Al2C3Hf5 in No. 166 by MACE-MPA-0 (machine-learned potential) -> G_VRH 107.8 GPa, Hill-averaged Young's modulus 265.0 GPa, elastic stiffness constant C11 314.6 GPa, elastic stiffness constant C12 89.82 GPa, elastic stiffness constant C13 90.92 GPa, elastic stiffness constant C33 296.7 GPa
HfTe5 in Cmcm, on the lattice of CrTe5 by r2SCAN+rVV10 -> avg. NN distance rNN 2.862 Å, ⟨d⟩ from the Hf site to its 8 NNs 2.931 Å
BaGeNa2SSe3 in No. 1 by PBEsol -> atomic volume 25.2 Å³/atom
Y3Pd2Al in P4/mmm by PBEsol -> E_form -0.72 eV per atom
TaTiW4 in C2/m, -1.6% uniaxial strain along [010] by PBEsol -> average DOS within approximately ±0.2 eV of the Fermi level 0.638 states/eV per atom, ΔE vs. the undeformed cell 4.591 meV per atom, uniaxial stress (+ tensile, − compressive) -5.748 GPa
Cu4ScTi in No. 123 by PET-OMat-S (machine-learned potential) -> K0 117 GPa
Zn3Al2S5Se in R3 by PBEsol -> calculated bandgap energy 2.30 eV
Al5PtPd2 in I4/mmm by optPBE-vdW -> E_form -0.64 eV per atom
NpNi2Ge2 in P4/mmm, +1.5% uniaxial strain along [001] by HSE06 (remark: doubtful: the result may owe much to the strain of another method's geometry) -> average DOS within approximately ±0.4 eV of the Fermi level 0.646 states/eV per atom
Al3In5PSb7 in No. 25 by PET-OMAD-S (machine-learned potential) -> wavenumber of the lowest-lying optical phonon at the Brillouin zone centre (negative if imaginary) 31.40 cm^-1
C6Br4O6Ru2 in C2/m, at 4 GPa by r2SCAN+D3(BJ)-ATM -> atomic volume 16.4 Å³/atom
AlLaO9Y4 in No. 8 by HSE06 -> calculated lowest direct bandgap 5.215 eV
In3Ag2Co2Sb3 in P3m1, at 8 GPa by r2SCAN -> atomic volume 19.6 Å³/atom
SrY4Se5 in R-3m by r2SCAN -> lattice parameter along the a axis 4.141 Å, lattice constant c 50.57 Å, D_calc 5.559 g/cm³, avg. NN distance rNN 2.901 Å
CuGa2InLa in No. 44 by r2SCAN -> average DOS within approximately ±0.2 eV of the Fermi level 0.276 states/eV per atom
Ge2Pd2PtSiTi3 in No. 38, ε_[001] = +1%, uniaxial by LDA -> calculated bandgap energy 0.00 eV
Au3Mn2 in No. 139, (001) in-plane biaxial strain of +3%, no out-of-plane cell relaxation by PBEsol (remark: doubtful) -> magnetocrystalline anisotropy energy (positive for an easy axis) -0.007 meV per atom, MAE density (easy axis if positive) -0.064 MJ/m³
CH3N3O2Se in P-1 by r2SCAN+D3(BJ) -> lattice parameter along the a axis 5.725 Å, lattice constant b 6.037 Å, lattice constant c 7.535 Å, D_calc 2.399 g/cm³, avg. NN distance rNN 1.267 Å, minimum first-shell distance around O 1.610 Å
Mo2Ir3Ni3 in P-6m2 by r2SCAN-L -> average DOS within approximately ±0.2 eV of the Fermi level 0.862 states/eV per atom
CoIr3 in No. 12, all spins aligned parallel by vdW-DF2 (remark: doubtful) -> net magnetic moment μ 0.41 Bohr magnetons per atom
stolzite (O4PbW), ε_[001] = +0.5%, uniaxial by HSE06 -> calculated bandgap energy 4.54 eV; vs observed: unstrained O4PbW (scheelite, I41/a): band gap = 3.9 eV
CoFe5Pt6 in No. 65 by PET-OMat-S (machine-learned potential) -> K0 194 GPa
Au5FeMnPt in No. 25 by r2SCAN+rVV10 -> average DOS within approximately ±0.2 eV of the Fermi level 0.425 states/eV per atom, spin polarization around the Fermi energy -33.11 %, maximum site-projected spin moment 4.184 μ_B
Al2Ir3Mn in No. 164, collinear uudd ordering by PBEsol -> maximum site-projected spin moment 3.458 μ_B, average DOS within approximately ±0.4 eV of the Fermi level 0.401 states/eV per atom
fcc Ar in No. 225, P = 1.5 GPa by SCAN -> electron effective mass 0.53 m₀; vs observed: Ar (solid, Fm-3m) at ambient pressure: electron mass = 0.45 m_e (from Wannier series of methyl iodide impurity, impurity absorption spectra)
AuIn5Y3 in No. 189 by MACE-MPA-0 (machine-learned potential) (remark: without LO-TO splitting) -> ω_max(Γ) 147 cm^-1
BaSrZr2O6 in Imm2, -1% uniaxial strain along [100] by rSCAN (remark: doubtful) -> harmonic mean of the directional hole effective masses 2.374 m₀
Pt2ZnSi in P21/m by MACE-MPA-0 (machine-learned potential) -> G_VRH 43.92 GPa, Hill-averaged Young's modulus 116.6 GPa, Poisson's ratio (Voigt–Reuss–Hill average) 0.327, isotropic aggregate VP 3.679 km/s, polycrystalline transverse sound velocity 1.866 km/s, Debye temperature from elastic constants 247.5 K
Ba3FeMn2O9 in No. 156 by r2SCAN -> average DOS within approximately ±0.4 eV of the Fermi level 0.459 states/eV per atom, spin polarization around the Fermi energy 30.36 %, maximum site-projected spin moment 3.564 μ_B
FeNiPd in No. 63 by PBEsol -> average DOS within approximately ±0.2 eV of the Fermi level 0.794 states/eV per atom, spin polarization around the Fermi energy -59.59 %, maximum site-projected spin moment 2.790 μ_B, relative total energy (Amm2 phase taken as zero) 1.44 meV per atom
C26H16O2 in No. 14, P = 1.5 GPa by HSE06+D3 -> atomic volume 8.9 Å³/atom; vs observed: C26H16O2 (P21/c) at ambient pressure: volume = 10.26 Å³/atom (296 K, diffraction)
Ag2InF5 in Cmcm, +1% biaxial strain in the (010) plane, other dimensions held by evGW0@r2SCAN -> calculated lowest direct bandgap 4.491 eV